Simulation summary

ordered Cs0.5Rb1.5Se [P-4m2, no. 115] | HSEsol | calculated band gap: 2.5 eV
Ru3ZrB [Pm-3m, no. 221], at the lattice parameters of TaRu3B | MS1 | density of states within about 0.2 eV of the Fermi level: 0.367 states/eV per atom
Ga2At3 [I41/amd, no. 141], -0.75% (110) biaxial strain | GGA-PBEsol | energy relative to the unstrained cell: 0.418 meV/atom | mean in-plane stress, positive in tension: -0.262 GPa
SnLa3N [Pm-3m, no. 221] | WC | volume: 26 Å³ per atom
ordered Ga0.2Al0.8P [I-4m2, no. 119] | HLE16 | electron effective mass: 0.37 electron masses
Ga2InP3 [P63mc, no. 186] | r²SCAN | lowest optical phonon at the zone centre (negative if imaginary): 41.28 cm⁻¹ | mean lattice thermal conductivity at 300 K: 44.18 W/(m K) | lattice thermal conductivity across the c axis at 300 K: 48.68 W/(m K) | mean lattice thermal conductivity at 300 K with a single isotope of each element: 45.91 W/(m K)
NbAgCo3Ni [R3m], +0.75% biaxial strain in the (0001) plane | PBEsol+DMFT | largest lasting moment of a d shell in the paramagnet: 0.526 μB | largest instantaneous moment of a d shell: 1.775 μB | mass enhancement of the quasiparticles: 1.842
AlAuZr [P63/mmc, no. 194] | PET-OMAD-S (machine-learned potential) (remark: without LO-TO splitting) | highest zone-center phonon: 323 cm⁻¹
Sc3O [P6322] | HSE (remark: doubtful: it includes the strain energy of another functional's geometry) | formation energy: -1.5 eV per atom
Ta2InAl [I-4m2] | GGA-PBEsol (remark: without LO-TO splitting) | highest zone-center phonon: 273 cm⁻¹
PbZn2O4 [Cmmm, no. 65] | GGA-PBEsol | formation energy: -1.2 eV per atom
V2TiC2 [R-3m, no. 166] | TM | calculated band gap: 0.0 eV
Rb2HOBr [P21/m, no. 11] | r²SCAN | lowest optical phonon at the zone centre (negative if imaginary): 37.01 cm⁻¹ | mean electronic relative permittivity: 2.413 | long-wavelength refractive index (mean over directions): 1.553
Ir2P2TeS [P21] | GGA-PBEsol | static dielectric constant: 21
sodium orthotantalate (Na3TaO4) [C2/m, no. 12] | r2SCAN+D3(BJ)-ATM | volume: 12 Å³ per atom
K3SeO4H [P-43m, no. 215] | SG4 (remark: doubtful) | electron effective mass: 4.02 electron masses
ordered Sn0.375Si0.125Ge0.5 [Amm2, no. 38], -0.5% (100) biaxial strain | HSE | energy relative to the unstrained cell: 0.544 meV/atom | mean in-plane stress, positive in tension: -0.667 GPa
Ga2S5 [I4/m, no. 87] | PET-MAD-S 1.6+D3(BJ) (machine-learned potential) | lowest optical phonon at the zone centre (negative if imaginary): 69.85 cm⁻¹
GaAl4As4Bi [I-4m2] | PET-OMat-S (machine-learned potential) | formation energy: -0.3 eV per atom
IrSrF6 [R-3, no. 148] | LDA+SOC | largest spin moment on one atom: 0.267 μB | largest orbital moment on one atom, in size: 0.503 μB
wurtz-kesterite ZnLi2GeSe4 | optB88-vdW | volume: 24 Å³ per atom; vs measured: volume = 23.15 Å³/atom (296 K, diffraction)
AgNaF6 [R-3, no. 148] | PET-MAD-S 1.6 (machine-learned potential) | volume: 14 Å³ per atom
InNaGeO4 [I-4, no. 82] | GW (G0W0@HSE06) | calculated smallest direct gap: 5.492 eV
WPtSrO6 [P312, no. 149], at the lattice parameters of BaPtWO6 | HISS | calculated smallest direct gap: 4.213 eV
ZrSi3C4 [P-4m2, no. 115] | PET-MAD-S 1.6 (machine-learned potential) | lowest optical phonon at the zone centre (negative if imaginary): 157.1 cm⁻¹
Ge2BiGaTe5 [Cm, no. 8] | r²SCAN | hole mass (harmonic mean over directions): 0.276 m_e
ordered LiZnAs0.5P0.5 [Cm, no. 8], under uniaxial strain of +1.2% in the [100] direction | HSE | calculated band gap: 1.7 eV
gamma-H4NBr [P4/nmm, no. 129], under uniaxial strain of -0.75% in the [100] direction | r2SCAN+D3(BJ) | lowest optical phonon at the zone centre (negative if imaginary): 73.95 cm⁻¹
cubic perovskite CsYbCl3 [Pm-3m], +2.4% uniaxial strain along [110] | MACE-MPA-0 (machine-learned potential) | volume: 33 Å³ per atom
hexagonal lanthanum oxide, shear strain of +5.4% between the [1-100] and [0001] directions | HSE06+BSE (remark: doubtful) | binding energy of the lowest direct exciton: 0.494 eV | energy of the lowest bright exciton: 4.905 eV | refractive index at 589 nm with excitons: 2.206; vs measured: unstrained La2O3 (P-3m1): refractive index = 2.03 (at 589 nm, only one index listed)
MgCd2Zn5O8 [P3m1] | r²SCAN | volume: 13 Å³ per atom
In4AlAs3Sb2 [R3m], -0.75% biaxial strain in the (0001) plane | TM | density of states within about 0.2 eV of the Fermi level: 0.035 states/eV per atom